Simulation summary

At the HSE06 hybrid DFT level, Ga4InP3As2 (R3m, rhombohedral) (+1.5% strain along [11-20], no Poisson relaxation) shows a calculated Eg^dir of 1.459 eV, a strain energy of 2.256 meV atom⁻¹ and an axial stress under uniaxial loading (tensile positive) of 2.118 GPa. According to DFT (PBEsol), CuNaC2 (P4/mmm, tetragonal) has an atomic volume of 16.9 Å3/atom. According to DFT (PBEsol), GaCsTe2 (C2, monoclinic) (remark: without LO-TO splitting) has a maximum zone-center phonon frequency (no LO-TO splitting) of 238 cm^-1. At the r2SCAN+rVV10 level, SnPS3 (R-3, rhombohedral) (-3% strain along [11-20], no Poisson relaxation) shows a mean nearest-neighbour distance of 2.193 Å, a minimum first-shell distance around P of 2.019 Å and a distance from P to its farthest first-shell neighbor of 2.213 Å. At the r2SCAN meta-GGA level, ZrCuGe (I4/mmm, tetragonal) shows a ΔEf of -0.65 eV atom⁻¹. According to r2SCAN+D3(BJ), Ga2In2SSe3 (Pm, monoclinic) (under biaxial strain of -3% in the (001) plane, other dimensions fixed) has a strain energy of 17.15 meV atom⁻¹ and a half-trace of the in-plane stress tensor (compression negative) of -3.723 GPa. At the DFT (PBEsol) level, TiCaN2 (R-3m, rhombohedral) shows a bulk modulus K of 192 GPa. At the AM05 level, antifluorite Na2Se (Fm-3m, cubic) shows an atomic volume of 26.7 Å3/atom. Experiment gives Na2Se (Fm-3m) a volume of 26.31 Å³/atom (diffraction). According to r2SCAN meta-GGA, TiTa2Si2C5 (P3m1, trigonal) (-1.5% equibiaxial strain in (11-20)) has a density of states within about 0.2 eV of the Fermi energy of 0.257 states/eV per atom, a strain energy of 6.977 meV atom⁻¹ and a half-trace of the in-plane stress tensor (compression negative) of -6.036 GPa. According to PET-MAD-S 1.6+D3(BJ) (machine-learned potential), InSiS3 (P-31m, trigonal) has an atomic volume of 21.6 Å3/atom. At the HSE06 hybrid DFT level, MnCrNb2 (Fm-3m, cubic) (uniaxial strain ∥ [001]: -1%) (remark: without LO-TO splitting) shows a maximum zone-center phonon frequency (no LO-TO splitting) of 287 cm^-1. According to Hartree-Fock, Sn2Cs2Br5Cl (Pmc21, orthorhombic) has an atomic volume of 44.0 Å3/atom. According to r2SCAN+SOC, Mg2InN (R-3m) has a density of states within about 0.2 eV of the Fermi energy of 0.242 states/eV per atom and a mean magnitude of the group velocity on the Fermi surface of 5.637 10⁵ m/s. According to HSE06 hybrid DFT, RhRbTe2 (P-3m1, trigonal) (at the lattice parameters of KRhTe2) has a calculated band-gap energy of 1.09 eV. According to TM, Sc3Zn2In (P4/mmm) (remark: doubtful: it includes the strain energy of another functional's geometry) has a ΔEf of -0.42 eV atom⁻¹. At the MACE-MPA-0 (machine-learned potential) level, Cd2Si2PSbAs2 (C2, monoclinic) shows a polycrystalline transverse sound velocity of 2.163 km/s and an elastic Debye temperature θD of 246.0 K. At the r2SCAN meta-GGA level, rock-salt CrC shows a calculated density of 6.000 g/cm^3, a mean nearest-neighbour distance of 2.069 Å, a lattice constant a of 4.138 Å and an average distance from the Cr site to its 6 nearest neighbors of 2.069 Å. In the lab, it shows a = 4.03 Å (NaCl type). At the SevenNet-l3i5 (machine-learned potential) level, PtAg3 (Pm-3m) (at 2 GPa) shows an atomic volume of 17.0 Å3/atom. At the HSE06 hybrid DFT level, TiZrGe (P4/nmm, tetragonal) shows a density of states within about 0.4 eV of the Fermi energy of 0.607 states/eV per atom. At the r2SCAN+rVV10 level, Mo3CrZrTa (R3m, rhombohedral) (remark: doubtful: the average over energy may be far from the value at the Fermi level itself, and can even change the other way) shows a density of states within about 0.2 eV of the Fermi energy of 0.581 states/eV per atom. At the PET-OMat-S (machine-learned potential) level, InCu2Mg (P4/mmm, tetragonal) shows an elastic constant C44 of 46.96 GPa, a Hill-averaged Poisson ratio of 0.319, a longitudinal wave speed cL in a polycrystal of 4.183 km/s, a polycrystalline transverse sound velocity of 2.158 km/s and an elastic Debye temperature θD of 284.3 K. At the HSE06 hybrid DFT level, cubic TiCaO3 (Pm-3m, cubic) shows a lowest zone-centre optic mode frequency (negative when imaginary) of -126.1 cm^-1. At the r2SCAN meta-GGA level, PtHfO4 (I41md, tetragonal) shows a lowest zone-centre optic mode frequency (negative when imaginary) of 87.25 cm^-1. At the MACE-MPA-0 (machine-learned potential) level, NiNbHfSi3 (Amm2, orthorhombic) (remark: without LO-TO splitting) shows a maximum zone-center phonon frequency (no LO-TO splitting) of 333 cm^-1.